AgScMoO$_5$ (Cmce) was studied in r2SCAN meta-GGA, where its volume per atom equals 17 Å³ per atom.
Within r²SCAN+U, Fe$_2$O$_3$ (P$\bar{1}$) is found to have a shear modulus μ of 67 GPa and a Young's modulus E of 178 GPa. As measured, Fe2O3 (hematite, R-3c) has a shear modulus of 92.8 GPa (isotropic mean value for mineral) and a Young's modulus of 275 GPa.
PdTi$_2$O$_6$ (Cmmm) was studied in r²SCANh, where its calculated E$_g$ equals 1.1 eV.
MnSb2Se5 (P1) was studied in r²SCAN+rVV10, where its density equals 5.56 g/cm³, its formation energy ΔE$_{cp}$ relative to the most competing phases equals 30 meV atom⁻¹ and its cohesion energy equals 3.23 eV atom⁻¹.
LaTaTcO$_6$ (C2/m) was studied in r2SCAN meta-GGA, where its net moment per magnetic atom from an unconstrained noncollinear calculation equals 0.00 μB.
Sn$_2$SiO$_4$ (P4$_2$/mbc) was studied in r²SCAN+rVV10, where its net magnetic moment μ equals 0.0 Bohr magnetons per atom.
a Ta$_3$Te(001) slab (C2/m) was studied in r2SCAN meta-GGA, where its vacuum work function equals 4.7 eV.
Ni$_5$B$_3$ (I4/mcm) was studied in PET-MAD, harmonic, on a structure that the potential relaxed and DFT didn't, where its lowest Γ-point optical phonon frequency from a machine-learned potential (negative if imaginary) equals 88 cm⁻¹, its ML-potential frequency of the top Gamma-point phonon excluding the LO shift equals 727 cm⁻¹, its lowest phonon frequency at cell-doubling wavevectors from a machine-learning potential (negative if imaginary) equals -85 cm⁻¹, its most negative phonon frequency (MLIP, 0 if no imaginary modes) equals -85 cm⁻¹ and its highest phonon frequency from a machine-learned interatomic potential equals 727 cm⁻¹.
VNi$_6$Al (Fm$\bar{3}$m) was studied in r2SCAN meta-GGA (remark: the magnetic order is undecided), where its net magnetic moment μ equals 0.0 Bohr magnetons per atom.
SrAlSi$_5$O$_2$N$_7$ (P1) was studied in the RPA on the volume (on r²SCAN's orbitals), where its equilibrium volume V$_0$ within the random phase approximation (RPA) equals 12.23 Å³ per atom.
HfSi$_3$ (Pmma) was studied in r2SCAN meta-GGA, where its ΔH$_f$ equals -0.4 eV atom⁻¹.
SrHf$_2$CoP$_4$ (R3m) was studied in r2SCAN meta-GGA, where its calculated E$_g$ equals 0.0 eV.
Within r2SCAN meta-GGA, Zr6AlGe (Cm) is found to have a largest atom-resolved magnetic moment of 0.27 μB, a J$_s$ of 0.00 T and an unsigned degree of spin polarisation at E$_F$ of 2 %.
Within DFT (PBEsol), B$_2$O$_3$-II (compare: structure) is found to have a volume calculated with the PBEsol functional of 7.48 Å³ per atom and a PBEsol formation energy of -2.456 eV atom⁻¹. In experiments on B2O3 (P3121), the volume is 9.05 Å³/atom (diffraction). In experiments on B2O3 (phase not stated), the formation enthalpy is -1263.6 kJ/mol (298 K).
Within r²SCAN+U+rVV10, Ga$_2$TiO$_4$Se (Pbcm) is found to have a net magnetic moment μ of 0.0 Bohr magnetons per atom.
Within r2SCAN meta-GGA, ScCoPdSn (P4/nmm) is found to have a volume per atom of 16 Å³ per atom.